| Crystal | Space group | System | measured | Method | Volume [Å³ per atom] |
|---|---|---|---|---|---|
| ZnCdHg3S2Te3 | Pm | - | - | SOGGA | 29 |
| Ga2Al2NP3 | Cm | +2% biaxial strain in the (100) plane | - | DFT (r2SCAN) | 18 |
| V5Ge | Cmmm | - | - | DFT (r2SCAN) | 13 |
| Cu4ZnHgSn2Se6Te2 | Cm | +1.5% uniaxial strain along [010] | - | DFT (r2SCAN) | 25 |
| Sc5P4S | I4/mmm | at a pressure of 6 GPa | - | hybrid DFT (HSE06) | 17 |
| Ru2GeSi | P2_1 | (010) in-plane biaxial strain of +2.4% | - | DFT (r2SCAN) | 14 |
| intermetallic LaGa2 | P6/mmm | (11-20) in-plane biaxial strain of -3.6% | unstrained LaGa2 (P6/mmm): volume = 23.72 Å³/atom (293 K, diffraction) | DFT (r2SCAN) | 23 |
| Zn2SiO4 phase II | - | at a pressure of 5 GPa | Zn2SiO4 (R-3) at ambient pressure: volume = 12.42 Å³/atom (diffraction) | SevenNet-l3i5 (machine-learned potential) | 11 |